DFT results

At the optPBE-vdW level, CaRh2Sn2 (Fmmm) shows a theoretical band gap of 0.00 eV.

According to HSE, TiIrRhGa (I-4m2) has a theoretical band gap of 0.00 eV.

At the HISS level, AlScN2 (C2/m) shows a theoretical band gap of 2.52 eV.

According to DFT-LDA, Cu3AlS4 (I-42m) (+2.25% uniaxial strain along [001], other dimensions held) has a theoretical band gap of 0.00 eV.

According to GGA-PBEsol, CsScS2 (P63/mmc) (under an applied pressure of 1.5 GPa) has a theoretical band gap of 1.47 eV.

According to HSE, Be3MgSeTe3 (R3m) (-1.6% [0001] uniaxial strain) has a theoretical band gap of 2.32 eV.

According to LC-ωPBE, cubic Mg2Si (+2% (001) biaxial strain, out-of-plane dimension fixed) has a theoretical band gap of 4.22 eV. Experimentally, unstrained Mg2Si (antifluorite, Fm-3m) has a band gap of 0.77 eV (0 K).

According to HSE, Mg2Sc2Pt4B (I4/mmm) has a theoretical band gap of 0.00 eV.

According to mTASK, FeSi-type RuSi (biaxial ε_∥ = +1.5%, (001) plane) has a theoretical band gap of 0.23 eV. In the lab, unstrained RuSi (P213) shows a band gap of 0.26 eV (electrical transport).

According to HSE, A15 Nb3Rh (biaxial ε_∥ = -2%, (111) plane) has a theoretical band gap of 0.00 eV. Experiment gives unstrained Nb3Rh (Pm-3n) a band gap of 0 eV (a metal, no gap).

According to HSEsol, WMoRu2 (Pmmm) has a theoretical band gap of 0.00 eV.

At the mBEEF level, ZrCuGa5 (P4/mmm) shows a theoretical band gap of 0.00 eV.